Simulation summary

At the r2SCAN+rVV10 level, Li2SrMo6Se6S2 (P1) shows a formation energy of -1.0 eV/atom. At the r2SCAN level, Li2ThTe3 (Fddd) shows a formation energy of -1.3 eV/atom. At the r2SCAN+rVV10 level, Ca7AgCu6O12Cl4 (Amm2) shows a formation energy of -2.0 eV/atom. At the r2SCAN level, CdGa3As3Te (P63mc) shows a formation energy of -0.4 eV/atom. At the PBEsol level, TiSiS (P4/nmm) shows a formation energy of -1.1 eV/atom. According to r2SCAN, TaMoN2 (P-6m2) has a formation energy of -0.8 eV/atom. According to r2SCAN, Ti6C5Sb (P63/mmc) has a formation energy of -0.9 eV/atom. According to r2SCAN, Mg3ZnO4 (I4/mmm) has a formation energy of -2.6 eV/atom. According to r2SCAN+rVV10, Sc2Hf3S9 (P-3m1) has a formation energy of -1.9 eV/atom. At the r2SCAN+rVV10 level, HfSnSeS2 (Pnma) shows a formation energy of -1.3 eV/atom. According to r2SCAN+rVV10, MgTe (P42/mnm) has a formation energy of -1.0 eV/atom. Experiment gives MgTe (P63mc) a formation enthalpy of -208 kJ/mol (powder, tabulated experimental enthalpy). According to r2SCAN+U, ZrV4O12 (R-3) has a formation energy of -2.6 eV/atom. At the rev-vdW-DF2 level, Bi3Ga4S4 (P312) shows a formation energy of -0.4 eV/atom. According to r2SCAN, SmZr2N3 (P-3m1) has a formation energy of -1.9 eV/atom. According to r2SCAN, Mn2CoSn (Imm2) has a formation energy of 0.0 eV/atom. According to r2SCAN+rVV10, corundum-type In2O3 (R-3c) has a formation energy of -1.9 eV/atom. Experimentally, In2O3 (R-3c) has a formation enthalpy of -925.92 kJ/mol, or -1.9193 eV/atom (α, 298 K).